Simulation summary

Within PET-OMat-S (machine-learned potential), ZrNiGe2 (space group P4/nmm) is found to have an elastic stiffness coefficient c44 of 82.26 GPa, a Poisson's ratio (Hill) of 0.271, a speed of sound (longitudinal, polycrystalline) of 5.136 km s⁻¹, a transverse elastic wave velocity in the polycrystal of 2.878 km s⁻¹ and a Debye temperature (elastic) of 375.8 K.

Within SevenNet-0 (machine-learned potential), Co2PtCu2 (space group R-3m, rhombohedral) is found to have an elastic stiffness coefficient c44 of 44.95 GPa, a Poisson's ratio (Hill) of 0.368, a speed of sound (longitudinal, polycrystalline) of 4.704 km s⁻¹, a transverse elastic wave velocity in the polycrystal of 2.148 km s⁻¹ and a Debye temperature (elastic) of 310.9 K.

IrCo2Ni2Al5 (space group R3m, rhombohedral) was studied in PET-OMat-S (machine-learned potential), where its elastic stiffness coefficient c44 equals 50.61 GPa, its Poisson's ratio (Hill) equals 0.348, its speed of sound (longitudinal, polycrystalline) equals 5.712 km s⁻¹, its transverse elastic wave velocity in the polycrystal equals 2.759 km s⁻¹ and its Debye temperature (elastic) equals 399.6 K.

Ga7P5Sb2 (space group R3m, rhombohedral) was studied in GFN1-xTB (tight binding), where its elastic stiffness coefficient c44 equals 25.05 GPa, its Poisson's ratio (Hill) equals 0.340, its Vickers hardness (empirical model) equals 3.507 GPa, its speed of sound (longitudinal, polycrystalline) equals 4.692 km s⁻¹, its transverse elastic wave velocity in the polycrystal equals 2.313 km s⁻¹ and its Debye temperature (elastic) equals 267.2 K.

MnFeNi6 (space group P4/mmm, tetragonal) was studied in MEAM (force field), where its elastic stiffness coefficient c44 equals 100.8 GPa, its Poisson's ratio (Hill) equals 0.305, its speed of sound (longitudinal, polycrystalline) equals 5.830 km s⁻¹, its transverse elastic wave velocity in the polycrystal equals 3.088 km s⁻¹ and its Debye temperature (elastic) equals 458.3 K.

Within PET-OMat-S (machine-learned potential), PdAu6In (space group I4/mmm, tetragonal) is found to have an elastic stiffness coefficient c44 of 19.38 GPa, a Poisson's ratio (Hill) of 0.436, a speed of sound (longitudinal, polycrystalline) of 3.022 km s⁻¹, a transverse elastic wave velocity in the polycrystal of 1.019 km s⁻¹ and a Debye temperature (elastic) of 131.7 K.

Within MACE-MPA-0 (machine-learned potential), Ni2AgCuAl6 (space group P3m1) is found to have an elastic stiffness coefficient c44 of 59.62 GPa, a Poisson's ratio (Hill) of 0.285, a speed of sound (longitudinal, polycrystalline) of 6.116 km s⁻¹, a transverse elastic wave velocity in the polycrystal of 3.355 km s⁻¹ and a Debye temperature (elastic) of 451.4 K.

ThFe2Si2 (space group I4/mmm, tetragonal) was studied in PET-OMat-S (machine-learned potential), where its elastic stiffness coefficient c44 equals 99.57 GPa, its Poisson's ratio (Hill) equals 0.246, its speed of sound (longitudinal, polycrystalline) equals 5.682 km s⁻¹, its transverse elastic wave velocity in the polycrystal equals 3.297 km s⁻¹ and its Debye temperature (elastic) equals 435.2 K.

Pd6AuPt (space group P4/mmm, tetragonal) was studied in EAM (force field), where its elastic stiffness coefficient c44 equals 68.88 GPa, its Poisson's ratio (Hill) equals 0.379, its speed of sound (longitudinal, polycrystalline) equals 4.219 km s⁻¹, its transverse elastic wave velocity in the polycrystal equals 1.862 km s⁻¹ and its Debye temperature (elastic) equals 254.0 K.

MgPd5Cd2 (space group I4/mmm, tetragonal) (keeping the MgPd5Zn2 lattice) was studied in PET-MAD-S 1.6 (machine-learned potential), where its elastic stiffness coefficient c44 equals 116.2 GPa, its Poisson's ratio (Hill) equals 0.377, its speed of sound (longitudinal, polycrystalline) equals 4.924 km s⁻¹, its transverse elastic wave velocity in the polycrystal equals 2.188 km s⁻¹ and its Debye temperature (elastic) equals 300.8 K.

Within GGA-PBEsol, Sr6SnO8 (space group Fm-3m, cubic) is found to have an elastic stiffness coefficient c44 of 50.02 GPa, a Poisson's ratio (Hill) of 0.251, a speed of sound (longitudinal, polycrystalline) of 5.738 km s⁻¹, a transverse elastic wave velocity in the polycrystal of 3.307 km s⁻¹ and a Debye temperature (elastic) of 423.8 K.

Hf3ZrO2Te2 (space group P3m1) was studied in MACE-MPA-0 (machine-learned potential), where its elastic stiffness coefficient c44 equals 64.28 GPa, its Poisson's ratio (Hill) equals 0.333, its speed of sound (longitudinal, polycrystalline) equals 4.324 km s⁻¹, its transverse elastic wave velocity in the polycrystal equals 2.164 km s⁻¹ and its Debye temperature (elastic) equals 276.4 K.

ScHf4Tl5 (space group P4/mmm) was studied in PET-OMat-S (machine-learned potential), where its elastic stiffness coefficient c44 equals 49.43 GPa, its Poisson's ratio (Hill) equals 0.309, its speed of sound (longitudinal, polycrystalline) equals 3.142 km s⁻¹, its transverse elastic wave velocity in the polycrystal equals 1.651 km s⁻¹ and its Debye temperature (elastic) equals 194.4 K.

Within PET-OMat-S (machine-learned potential), Mg2BeCd3Se6 (space group P3m1, trigonal) is found to have an elastic stiffness coefficient c44 of 14.64 GPa, a Poisson's ratio (Hill) of 0.352, a speed of sound (longitudinal, polycrystalline) of 3.871 km s⁻¹, a transverse elastic wave velocity in the polycrystal of 1.850 km s⁻¹ and a Debye temperature (elastic) of 206.9 K.

Within r2SCAN meta-GGA, GdTlS2 (space group R-3m, rhombohedral) is found to have an elastic stiffness coefficient c44 of 26.85 GPa, a largest local spin magnetic moment μ_spin of 6.766 μ_B, a Poisson's ratio (Hill) of 0.258, a speed of sound (longitudinal, polycrystalline) of 3.571 km s⁻¹, a transverse elastic wave velocity in the polycrystal of 2.038 km s⁻¹ and a Debye temperature (elastic) of 225.5 K.

Ni7Au2 (space group P-62m, hexagonal) was studied in MACE-MPA-0 (machine-learned potential), where its elastic stiffness coefficient c44 equals 23.14 GPa, its Poisson's ratio (Hill) equals 0.408, its speed of sound (longitudinal, polycrystalline) equals 4.100 km s⁻¹, its transverse elastic wave velocity in the polycrystal equals 1.617 km s⁻¹ and its Debye temperature (elastic) equals 233.3 K.

CoPt6Al (space group P4/mmm) was studied in EAM (force field), where its elastic stiffness coefficient c44 equals 85.76 GPa, its Poisson's ratio (Hill) equals 0.378, its speed of sound (longitudinal, polycrystalline) equals 4.418 km s⁻¹, its transverse elastic wave velocity in the polycrystal equals 1.956 km s⁻¹ and its Debye temperature (elastic) equals 269.7 K.

Within r2SCAN meta-GGA, CsFe2As2 (space group I4/mmm, tetragonal) (remark: doubtful) is found to have an elastic stiffness coefficient c44 of 26.88 GPa, a Poisson's ratio (Hill) of 0.295, a speed of sound (longitudinal, polycrystalline) of 3.681 km s⁻¹, a transverse elastic wave velocity in the polycrystal of 1.986 km s⁻¹ and a Debye temperature (elastic) of 236.9 K. As measured, it has a Debye temperature of 275 K (ThCr2Si2-type tetragonal, single crystal, calorimetric, specific heat).

LiTaPtZn (space group F-43m, cubic) was studied in N12, where its elastic stiffness coefficient c44 equals 133.9 GPa, its Poisson's ratio (Hill) equals 0.287, its speed of sound (longitudinal, polycrystalline) equals 4.624 km s⁻¹, its transverse elastic wave velocity in the polycrystal equals 2.527 km s⁻¹ and its Debye temperature (elastic) equals 346.2 K.

Within PET-OMat-S (machine-learned potential), ScZr4TiSi4 (space group P4/m) is found to have an elastic stiffness coefficient c44 of 103.3 GPa, a Poisson's ratio (Hill) of 0.240, a speed of sound (longitudinal, polycrystalline) of 6.595 km s⁻¹, a transverse elastic wave velocity in the polycrystal of 3.855 km s⁻¹ and a Debye temperature (elastic) of 483.1 K.

Within GGA-PBEsol, CuCd2InSe4 (space group I-42m, tetragonal) is found to have an elastic stiffness coefficient c44 of 26.13 GPa, a Poisson's ratio (Hill) of 0.354, a speed of sound (longitudinal, polycrystalline) of 3.779 km s⁻¹, a transverse elastic wave velocity in the polycrystal of 1.795 km s⁻¹ and a Debye temperature (elastic) of 202.6 K.

Within GGA-PBEsol, CaNiO (space group P42/mmc, tetragonal) is found to have an elastic stiffness coefficient c44 of 38.66 GPa, a Poisson's ratio (Hill) of 0.288, a speed of sound (longitudinal, polycrystalline) of 6.263 km s⁻¹, a transverse elastic wave velocity in the polycrystal of 3.415 km s⁻¹ and a Debye temperature (elastic) of 469.7 K.

Pb3HgTe4 (space group P4/mmm, tetragonal) was studied in GFN1-xTB (tight binding), where its elastic stiffness coefficient c44 equals 15.09 GPa, its Poisson's ratio (Hill) equals 0.286, its speed of sound (longitudinal, polycrystalline) equals 3.953 km s⁻¹, its transverse elastic wave velocity in the polycrystal equals 2.165 km s⁻¹ and its Debye temperature (elastic) equals 232.3 K.

Cr8Ni (space group I4/mmm) was studied in MACE-MPA-0 (machine-learned potential), where its elastic stiffness coefficient c44 equals 84.63 GPa, its Poisson's ratio (Hill) equals 0.270, its speed of sound (longitudinal, polycrystalline) equals 6.268 km s⁻¹, its transverse elastic wave velocity in the polycrystal equals 3.521 km s⁻¹ and its Debye temperature (elastic) equals 513.8 K.

Al2NiCu2 (space group I4/mmm, tetragonal) was studied in MACE-MPA-0 (machine-learned potential), where its elastic stiffness coefficient c44 equals 107.4 GPa and its Poisson's ratio (Hill) equals 0.339.

TaRu4Ge3 (space group I4/mmm, tetragonal) was studied in PET-OMat-S (machine-learned potential), where its elastic stiffness coefficient c44 equals 54.20 GPa, its Poisson's ratio (Hill) equals 0.375, its speed of sound (longitudinal, polycrystalline) equals 4.988 km s⁻¹, its transverse elastic wave velocity in the polycrystal equals 2.230 km s⁻¹ and its Debye temperature (elastic) equals 306.8 K.

Within EAM (force field), Ni7Pd2 (space group P-31m) is found to have an elastic stiffness coefficient c44 of 55.05 GPa, a Poisson's ratio (Hill) of 0.327, a speed of sound (longitudinal, polycrystalline) of 5.013 km s⁻¹, a transverse elastic wave velocity in the polycrystal of 2.544 km s⁻¹ and a Debye temperature (elastic) of 371.5 K.

Within MACE-MPA-0 (machine-learned potential), VCrP (space group P-62m, hexagonal) is found to have an elastic stiffness coefficient c44 of 125.7 GPa, a Poisson's ratio (Hill) of 0.290, a speed of sound (longitudinal, polycrystalline) of 7.317 km s⁻¹, a transverse elastic wave velocity in the polycrystal of 3.981 km s⁻¹ and a Debye temperature (elastic) of 581.5 K.

Within MACE-MPA-0 (machine-learned potential), Fe2PtNiN (space group P4/mmm) is found to have an elastic stiffness coefficient c44 of 75.88 GPa, a Poisson's ratio (Hill) of 0.294, a speed of sound (longitudinal, polycrystalline) of 4.831 km s⁻¹, a transverse elastic wave velocity in the polycrystal of 2.610 km s⁻¹ and a Debye temperature (elastic) of 388.0 K.

Within SevenNet-0 (machine-learned potential), Cd2InBiO6 (space group R3, rhombohedral) is found to have an elastic stiffness coefficient c44 of 44.63 GPa, a Poisson's ratio (Hill) of 0.338, a speed of sound (longitudinal, polycrystalline) of 4.927 km s⁻¹, a transverse elastic wave velocity in the polycrystal of 2.439 km s⁻¹ and a Debye temperature (elastic) of 337.9 K.

Within MACE-MPA-0 (machine-learned potential), MnLi3Zn4 (space group P4/mmm) is found to have an elastic stiffness coefficient c44 of 43.26 GPa, a Poisson's ratio (Hill) of 0.286, a speed of sound (longitudinal, polycrystalline) of 3.823 km s⁻¹, a transverse elastic wave velocity in the polycrystal of 2.093 km s⁻¹ and a Debye temperature (elastic) of 283.8 K.

Sc5In4Ga (space group P4/mmm) was studied in PET-OMAD-S (machine-learned potential), where its elastic stiffness coefficient c44 equals 57.87 GPa, its Poisson's ratio (Hill) equals 0.274, its speed of sound (longitudinal, polycrystalline) equals 4.502 km s⁻¹, its transverse elastic wave velocity in the polycrystal equals 2.512 km s⁻¹ and its Debye temperature (elastic) equals 302.5 K.